First-principles data

With r²SCAN, we obtain for ZnCu16Ca7S16 (201) (C2, monoclinic) a surface energy of 0.4 J/m2.
Calculations on NiCa16Si7O32 (P1, triclinic) with r²SCAN (remark: the magnetic order is undecided) yield a largest atomic moment of 1.95 μB, a magnetisation of 0.07 T and a lead of parallel spins over the best other order of 0.0 meV per magnetic atom.
Calculations on Mn3As (Cmcm) (double counting: fixed, kelvin: 600) with r2SCAN+DMFT at 600 K with a fixed double counting, paramagnetic yield a paramagnet's gap by DMFT of 0.0 eV, a paramagnet's largest lasting local moment along one axis by DMFT of 3.67 μB and a largest instantaneous local moment along one axis by DMFT of 3.80 μB.
Calculations on ZnNi8Si2 (011) (Immm, orthorhombic) (without spin polarization) with r²SCAN yield a work function of 4.5 eV.
Calculations on the (11-1) surface of epsilon-VO(PO4) (Cc) with r²SCAN (remark: may be polar) yield a surface energy of 0.9 J/m2.
With r²SCAN, we obtain for the (001) surface of HfGeSe (P4/nmm) a surface energy of 0.3 J/m2.
With HSE06+D3, we obtain for chalcopyrite AlCuS2 a net magnetic moment of 0.0 μB/atom.
Calculations on NiCoY (Imma, orthorhombic) with r²SCAN yield a density of 7.46 g/cm³, an energy above competing phases of 60 meV/atom, a cohesive energy of 4.71 eV/atom and a states at Fermi level of 0.71 per eV per atom.
With r2SCAN+D4, we obtain for AlC4N2H4Br3 (C2/c, monoclinic) a formation energy of -0.4 eV/atom.
With rev-vdW-DF2, we obtain for Ge3TeS2 (P3m1) a density of 4.99 g/cm³ and an energy above competing phases of 54 meV/atom.
With GGA-PBEsol, we obtain for Ti3HfN2 (Amm2, orthorhombic) a shear modulus of 118 GPa and a Young's modulus of 299 GPa.
Calculations on GaZr4N2 (Cmcm, orthorhombic) (compare: mixture) with GGA-PBEsol yield a volume in PBEsol of 15.28 Å³ per atom and a formation energy in PBEsol of -1.365 eV per atom.
Calculations on Cs2TeO4 (Pnma) with the study of doping limits (r2SCAN, against HSE06's band edges) yield a p-type doping limit above the valence-band top of 2.61 eV.
With r²SCAN, we obtain for TiZrPb2O6 (I4mm, tetragonal) a formation energy of -2.6 eV/atom.
Calculations on InGeO2 (R-3m, rhombohedral) with r²SCAN yield a volume of 15 Å³/atom.
Calculations on CsCl-type AuLu (110) with r²SCAN yield a work function of 3.6 eV.
With r2SCAN+rVV10, we obtain for Nb25S48 (Cm, monoclinic) a shear modulus of 38 GPa and a Young's modulus of 93 GPa.
Calculations on WMgSr2O6 (C2/m, monoclinic) with a hybrid's calculation of manganese's light (HSE06 ΔSCF on r2SCAN+U's structure, scaled to measurement) (remark: relaxed in a mixed state, so perhaps too high) yield an energy of Mn²⁺'s emission of 1.352 eV.
With a search for surface states (r2SCAN+rVV10), we obtain for Cu3TaTe4 (P-43m) a theoretical reach of empty surface states into the gap of 0.07 eV, a theoretical reach of filled surface states into the gap of 0.00 eV and a theoretical part of the gap that surface states fill of 0.07 eV.
Calculations on AlNiZr (P-62m, hexagonal) with r²SCAN yield a volume of 16 Å³/atom.
Calculations on Zn6Au4Ac (P-6m2, hexagonal) with r²SCAN yield a density of 11.54 g/cm³, an energy above competing phases of -16 meV/atom, a cohesive energy of 2.77 eV/atom and a states at Fermi level of 0.39 per eV per atom.
With HSE06, as a correction to r2SCAN+rVV10, we obtain for Al2CuAsSe2 (100) (I-4m2, tetragonal) an ionisation energy by HSE06 of 5.69 eV and an electron affinity by HSE06 of 3.77 eV.
With r²SCAN, we obtain for PdSi26C27 (111) (F-43m, cubic) a surface energy of 3.4 J/m2.
With a fit to the RPA's screening (on r2SCAN's bands), we obtain for Ga4Sr3O9 (P-1, triclinic) an inverse range of the screening of 1.35 Å⁻¹.
Calculations on PdTc3 (0001) (P63/mmc, hexagonal) with r²SCAN yield a surface energy of 2.5 J/m2.
Calculations on CdI2-type HfTe2 with rev-vdW-DF2 yield a theoretical band gap of 0.0 eV.
Calculations on Ga(NO2)(NO3)4 (I-4) with HSE yield a theoretical least direct gap of 3.85 eV and a theoretical band gap with spin-orbit coupling of 3.82 eV.
Calculations on a neutral O vacancy in Ca4Al6O13 (I-43m) with r²SCAN yield a change of the net moment by a vacancy of 0.00 μB.
Calculations on GaCsS2-mC16 with r²SCAN yield a volume of 32 Å³/atom. In the lab, GaCsS2 (C2/c) shows a volume of 30.83 Å³/atom (diffraction).
With r²SCAN, we obtain for Sr3Sc4O9 (R3) a net magnetic moment of 0.0 μB/atom.
Calculations on TlAs3O8 (C2/c) with HSE yield a volume of 15 Å³/atom.
Calculations on the (110) surface of CdSiP2 (I-42d) with HSE06, as a correction to r2SCAN+rVV10 yield an ionisation energy by HSE06 of 5.81 eV and an electron affinity by HSE06 at the most stable face of 3.83 eV.